Simulation summary

Crystal & Symmetry & Case & Method & Remark & Result & measured \\
\hline
In4Al2N5Sb & P3m1 & - & HSE06 & doubtful & DOS within ~0.4 eV of EF 0.107 states/eV per atom & - \\
MoSi2-type TaNi2 & - & - & PBEsol & - & DOS within ~0.4 eV of EF 0.485 states/eV per atom; frequency of the highest optical mode at Γ in the computed cell 257.4 cm^-1 & - \\
WMo2Mn & Imm2 & - & optPBE-vdW & - & DOS within ~0.4 eV of EF 1.148 states/eV per atom & - \\
Mg3Hf3NiPd5 & Cmm2 & 4 GPa & vdW-DF3-opt2 & - & DOS within ~0.4 eV of EF 0.604 states/eV per atom & - \\
ReIr5 & Cmmm & - & revTPSS & - & DOS within ~0.4 eV of EF 0.762 states/eV per atom & - \\
TiNb3S5Se3 & P3m1 & - & optPBE-vdW & - & DOS within ~0.4 eV of EF 0.515 states/eV per atom & - \\
NiIrCo2 & F222 & - & mBEEF & - & DOS within ~0.4 eV of EF 0.801 states/eV per atom; spin polarisation near the Fermi level -25.32 %; largest atomic spin magnetic moment 2.041 μB & - \\
AgCr4NiS8 & F-43m & - & LDA & - & DOS within ~0.4 eV of EF 0.513 states/eV per atom; spin polarisation near the Fermi level 49.35 %; largest atomic spin magnetic moment 2.397 μB & - \\
Li3Y6Al2In & Immm & - & HSE12s & - & DOS within ~0.4 eV of EF 0.597 states/eV per atom & - \\
eta-Mn3N2 & I4/mmm & -1.5% biaxial strain in the (001) plane & r2SCAN & - & DOS within ~0.4 eV of EF 0.336 states/eV per atom; frequency of the highest optical mode at Γ in the computed cell 618.6 cm^-1; largest atomic spin magnetic moment 3.451 μB; elastic strain energy 4.918 meV per atom & unstrained Mn3N2 (I4/mmm): ordered moment 3.4 μB (for Mn, 11 K, neutron powder diffraction) \\
Sr5CaAg4Zn2 & C2/m & - & SOGGA & - & DOS within ~0.4 eV of EF 0.750 states/eV per atom & - \\
Ca2CuAuGa & Cm & - & r2SCAN & - & DOS within ~0.4 eV of EF 0.456 states/eV per atom; frequency of the highest optical mode at Γ in the computed cell 208.6 cm^-1; ΔE_mix vs. Immm Ca2Cu2Ga and Immm Ca2Au2Ga -20.88 meV per atom & - \\
HfZrSn2Se4Te4 & C2/m & - & optPBE-vdW & - & DOS within ~0.4 eV of EF 0.213 states/eV per atom & - \\
TiTaS & P4/nmm & - & LDA & - & DOS within ~0.4 eV of EF 0.587 states/eV per atom & - \\
MgMnGe & P4/nmm & - & r2SCAN+rVV10 & - & DOS within ~0.4 eV of EF 0.487 states/eV per atom; spin polarisation near the Fermi level -15.37 %; largest atomic spin magnetic moment 3.607 μB & ordered moment 2.9 μB (powder, for Mn, 2 K, neutron diffraction) \\
Ti3MoNi2 & P4/mmm & - & WC & - & DOS within ~0.4 eV of EF 1.102 states/eV per atom & - \\
YNbSe4 & C2/c & (010)-plane biaxial strain: -1% & PBEsol & - & DOS within ~0.4 eV of EF 0.189 states/eV per atom; elastic strain energy 1.809 meV per atom; average in-plane normal stress (+ tensile, − compressive) -1.213 GPa & - \\
CaAg5 & F-43m & - & PBEsol & - & DOS within ~0.4 eV of EF 0.413 states/eV per atom; Voigt–Reuss–Hill shear modulus 26.32 GPa; Hill-averaged Young's modulus 71.58 GPa; C11 111.7 GPa; C12 71.90 GPa; C44 31.76 GPa & - \\
WRuNi2 & Cmmm & - & vdW-DF & - & DOS within ~0.4 eV of EF 0.757 states/eV per atom & - \\
SrMnCoAs2 & F222 & - & HSE06 & - & DOS within ~0.4 eV of EF 0.051 states/eV per atom; spin polarisation near the Fermi level 11.90 %; largest atomic spin magnetic moment 4.320 μB & - \\
InTi3Ag2 & P4/mmm & - & HSE06 & - & DOS within ~0.4 eV of EF 0.576 states/eV per atom; spin polarisation near the Fermi level 8.90 %; largest atomic spin magnetic moment 1.121 μB & - \\
Ir2Ni & P-3m1 & - & r2SCAN & - & DOS within ~0.4 eV of EF 1.111 states/eV per atom; spin polarisation near the Fermi level -16.99 %; largest atomic spin magnetic moment 0.581 μB & - \\
HfVPt2 & Imma & - & WC & - & DOS within ~0.4 eV of EF 0.756 states/eV per atom & - \\
TiNb2Al9 & Fmmm & 2.5 GPa & r2SCAN & - & DOS within ~0.4 eV of EF 0.262 states/eV per atom & - \\
PtAg5 & P2/m & - & optB88-vdW & - & DOS within ~0.4 eV of EF 0.271 states/eV per atom & - \\
HfZr3Ga4Sb4 & I4mm & - & PBEsol & - & DOS within ~0.4 eV of EF 0.645 states/eV per atom; frequency of the highest optical mode at Γ in the computed cell 223.3 cm^-1 & - \\
SrPtSb-type BaPtAs & - & - & PBEsol & - & DOS within ~0.4 eV of EF 0.654 states/eV per atom; frequency of the highest optical mode at Γ in the computed cell 214.3 cm^-1 & - \\
Sn4S2Se5Te & P3m1 & - & r2SCAN & - & DOS within ~0.4 eV of EF 0.149 states/eV per atom & - \\
Nb3Mo2Co & P4/mmm & - & SCAN+rVV10 & - & DOS within ~0.4 eV of EF 0.832 states/eV per atom & - \\
PtSn4 & Ccce & - & optB88-vdW & - & DOS within ~0.4 eV of EF 0.369 states/eV per atom & - \\
Cu3SbTe2S2 & Cmm2 & - & HSE06 & - & DOS within ~0.4 eV of EF 0.190 states/eV per atom; ΔE_mix vs. P-43m Cu3SbS4 and P-43m Cu3SbTe4 47.24 meV per atom & - \\
Y6Zn3AlGa2 & Immm & +2.4% [001] uniaxial strain & r2SCAN+D3(BJ)-ATM & - & DOS within ~0.4 eV of EF 0.564 states/eV per atom; elastic strain energy 4.532 meV per atom; stress along the uniaxial loading direction (positive for tension) 2.707 GPa & - \\